When MgPt2In (P4/mmm) is calculated with PET-MAD-S 1.6 (machine-learned potential), the volume per atom is 17 Å^3/atom. We ran r2SCAN+D3(BJ) on LaSbAs (P-6m2) and found that its volume per atom is 27 Å^3/atom. When NbIr3 (Pm-3m) (+3% uniaxial strain along [111]) is calculated with PBEsol (remark: without LO-TO splitting), the highest-frequency Γ mode without LO–TO splitting is 182 cm-1. When Cd3STe2 (Imm2) is calculated with PBEsol+D4+SOC, the lowest optical-branch frequency at the BZ center (negative for an imaginary mode) is 32.96 cm-1. We ran PET-OMat-S (machine-learned potential) on Ta3Tl (P4/mmm) (remark: without LO-TO splitting) and found that its highest-frequency Γ mode without LO–TO splitting is 180 cm-1. We ran PET-OMAD-S+D3(BJ) (machine-learned potential) on Bi3SbSe6 (R3m) and found that its lowest optical-branch frequency at the BZ center (negative for an imaginary mode) is 27.27 cm-1. When AgSn2 (I4/mcm) is calculated with LDA, the calculated energy band gap is 0.0 eV. When Ti3Co2Ag3 (P-62m) (on the lattice of Ti3Co2Cu3) is calculated with r2SCAN, the calculated energy band gap is 0.0 eV. We ran AM05 on SrNi2Zn2 (Fmmm) and found that its mean density of states in a window of roughly ±0.4 eV centred on EF is 0.510 states/eV per atom. When CdHg3O4 (Pm) (+2% biaxial strain in the (010) plane) is calculated with BEEF-vdW, the volume per atom is 17 Å^3/atom. When ZnPt2In (Pmm2) (+1% biaxial strain in the (010) plane) is calculated with PBEsol, the volume per atom is 16 Å^3/atom. When TiN (Pm-3m) is calculated with r2SCAN (remark: without LO-TO splitting), the highest-frequency Γ mode without LO–TO splitting is 513 cm-1. We ran r2SCAN+SOC on MgMoN2 (P63/mmc) (+2% uniaxial strain along [0001]) and found that its volume per atom is 10 Å^3/atom. Measurements on unstrained MgMoN2 (P63/mmc) find a volume of 9.68 Å³/atom (298 K, diffraction). We ran r2SCAN+D3(BJ) on InOCl (Pmmn) and found that its volume per atom is 19 Å^3/atom. When InBN2 (I-42d) is calculated with HSE06, the calculated energy band gap is 3.1 eV. When Ba4CuAuO4Cl2 (C2/m) is calculated with HISS, the isotropic aggregate VS is 1.782 km/s and the θD^el is 203.0 K. When Ga2Al2P3Sb (P3m1) is calculated with PET-OMAD-S (machine-learned potential), the Voigt–Reuss–Hill shear modulus is 36.01 GPa, the isotropic Young's modulus in the Voigt–Reuss–Hill (VRH) scheme is 92.22 GPa, the C11 is 115.5 GPa, the C12 is 52.38 GPa, the C13 is 37.46 GPa and the C33 is 145.0 GPa. We ran PBEsol on Li12Sb3As (Pm-3m) and found that its average electron effective mass is 0.36 m0. When V2GeN (P6_3/mmc) is calculated with PBEsol, the heat of formation is -0.9 eV atom⁻¹. When ScSi2NbO8 (I-4) is calculated with DSH+SOC, the calculated energy band gap is 5.4 eV. We ran HSE06 on HfOTe (P4/nmm) and found that its calculated energy band gap is 1.6 eV. When NaO (C2/m) is calculated with PBEsol (remark: without LO-TO splitting), the highest-frequency Γ mode without LO–TO splitting is 850 cm-1. In experiments on NaO (P-62m), the highest zone-centre phonon is 794 cm⁻¹ (powder, Raman). When CuBC4N4 (P-43m) (-1.5% uniaxial strain along [001]) is calculated with r2SCAN, the E(ε) − E(0) is 0.142 meV per atom and the σ_uniaxial (tensile > 0) is -0.190 GPa. When K2CuIrH6 (P-3m1) is calculated with vdW-DF-cx (remark: doubtful), the mh* (harmonic average over directions) is 2.040 m0.